Simulation summary

Within r2SCAN+SOC, zinc incorporated on the palladium sublattice (site 3 of 4) in keithconnite (Pd₂₀Te₇) (1-in-20 replacement) (remark: doubtful: it includes the strain energy of another functional's geometry) is found to have a substitution energy of 0.05 eV.
Within r²SCAN, Cu₂Au₂In₅Sn₃ in Fmm2 is found to have a density of 8.829 g/cm^3, an avg. NN distance rNN of 2.775 Å, a lattice parameter a of 9.119 Å, a lattice constant b of 9.150 Å, a lattice constant c of 13.08 Å and a mean interatomic distance between gold and its 8 nearest neighbouring atoms of 2.854 Å.
Chlorine incorporated on the oxygen sublattice in scrutinyite (PbO₂) (1-in-16 replacement) was studied in r²SCAN, where its substitution energy equals 1.07 eV.
Fe3Al2 in Fdd2 was studied in GGA-PBEsol, where its mean atomic volume equals 12.1 Å³ per atom.
Within HSE, a neutral In interstitial in InHBr in C2/m (36-atom cell) is found to have a calculated maximum gap around the Fermi energy of 1.945 eV and a calculated energy separation between the highest filled and lowest empty states of 0.000 eV.
The neutral tin self-interstitial in Sn₆Ge₉Si in Cm (32-site supercell, all Δμ = 0 relative to the elemental phases) was studied in HSE (remark: doubtful: it includes the strain energy of another functional's geometry), where its formation enthalpy equals 2.21 eV.
The (11-20) surface of GaBP2 in P3m1 (7.0 Å film) was studied in LDA, where its valence band maximum below the vacuum level equals 5.54 eV.
Within HSE, VNbO₄ (100) in Cmm2 (9.9 Å thick) (remark: doubtful: it includes the strain energy of another functional's geometry) is found to have a γ_surf of 1.13 J/m^2.
Within r²SCAN, Ag₂In₂SSe₃ in C2 is found to have an E_f of -0.55 eV/atom.
Within r2SCAN+rVV10, W₂SnTe₂S₂Se₂ in P1 is found to have a DOS near EF (about ±0.4 eV) of 0.279 states/eV per atom.
Within HISS, Ga substituting for In (12-fold site) in BaPt4In6 in P-6m2 (1 in 18) is found to have a DOS near EF (about ±0.4 eV) of 0.264 states/eV per atom.
ZrTeS₄ in C2/m was studied in LDA, where its direction-averaged hole mass mh (harmonic mean) equals 0.281 m₀.
PtAg₅ in Pm was studied in vdW-DF, where its DOS near EF (about ±0.4 eV) equals 0.299 states/eV per atom.
Within HSE, La₄N₂O₃ (010) in C2/m (3.7 Å thick) is found to have a valence band maximum below the vacuum level of 3.38 eV.
Within r²SCAN, Mg₈La in I4/mmm is found to have a lattice parameter a of 9.630 Å, a lattice constant c of 4.824 Å, a density of 2.475 g/cm^3, an avg. NN distance rNN of 3.108 Å and a minimum atomic pair distance r_min of 3.041 Å.
Within WC, TiCo₃ (100) in I4/mmm (3.6 Å thick) (remark: doubtful) is found to have a DOS near EF (about ±0.2 eV) of 1.546 states/eV per atom, a spin polarization near the Fermi level of -48.70 % and a highest spin moment of any atom of 1.183 Bohr magnetons.
SnSi₅C₂ in Pmm2 was studied in SCAN (remark: doubtful: it includes the strain energy of another functional's geometry), where its E_f equals 0.57 eV/atom.
Chlorine incorporated on the sulfur sublattice (site 1 of 2) in Ge₄SSe₃ in Pm (1-in-4 replacement) was studied in rVV10, where its calculated maximum gap around the Fermi energy equals 0.721 eV and its calculated energy separation between the highest filled and lowest empty states equals 0.000 eV. Experiment gives GeS0.25Se0.75 (alloy, Pnma) a band gap of 1.27 eV (nanostructure, diffuse reflectance).
Within GGA-PBEsol, Sn₂Bi₁₀Se₉O₁₂ in P1 (near configuration) (remark: doubtful: the cells may differ in a second way, such as a distortion that only some of them made, so their differences needn't come from the stated change) is found to have a pair interaction energy (negative = attractive) of -0.665 eV.
SrMgSn (010) in Pnma (7.3 Å thick) was studied in mBEEF, where its electron affinity χ equals 3.59 eV.
Within HSE, Ge substituting for Sn in MoRh6Sn in P4/mmm (1 in 4) is found to have a DOS near EF (about ±0.4 eV) of 0.427 states/eV per atom.
Within r2SCAN+SOC, Pt4NiCu11 in Fmmm is found to have a DOS near EF (about ±0.4 eV) of 0.616 states/eV per atom.
Titanium incorporated on the lutetium sublattice in La₂YLuO₆ in P2₁/c (1-in-4 replacement) was studied in r²SCAN, where its lattice parameter a equals 5.824 Å, its lattice constant b equals 6.017 Å, its lattice constant c equals 10.18 Å, its average nearest-neighbor distance at the 6-coordinate dopant site equals 2.099 Å and its change in average atomic volume equals -1.790 %.
V₅Mo₇ (100) in C2/m (12.9 Å thick) was studied in HSE12s, where its calculated VBM–CBM gap equals 0.00 eV.
Within r2SCAN+D3(BJ), a neutral bismuth vacancy in RbInBiH in R3m (32-site supercell, all Δμ = 0 relative to the elemental phases) is found to have a formation enthalpy of 2.08 eV.
Niobium incorporated on the titanium sublattice (8-fold site) in hexagonal Ti₅Si₃ (1-in-20 replacement) was studied in r2SCAN-L, where its DOS near EF (about ±0.4 eV) equals 0.698 states/eV per atom.
Co substituting for Cu in AuCuSi in F-43m (1 in 8) was studied in HSE, where its DOS near EF (about ±0.4 eV) equals 0.322 states/eV per atom.
Within HSE, Zr₂Fe₂Cu in C2/c (remark: doubtful: it includes the strain energy of another functional's geometry) is found to have an E_f of 0.50 eV/atom.
A (110)-cut slab of Zr₂Al₃ (film thickness ~9 Å, {210}-oriented with respect to the parent cubic axes, Zn in place of the outermost Al) was studied in GGA-PBEsol, where its work function equals 3.54 eV.
Rhodium incorporated on the zirconium sublattice in B1 ZrN (1-in-16 replacement) was studied in PET-OMat-S (machine-learned potential), where its substitution energy equals 4.36 eV.
FePTe (001) in P2₁/c (8.2 Å thick) was studied in r²SCAN, where its γ_surf equals 1.12 J/m^2.
The (110) surface of RhPtCu4 in P4/mmm (3.8 Å film) was studied in r²SCAN, where its γ_surf equals 1.98 J/m^2.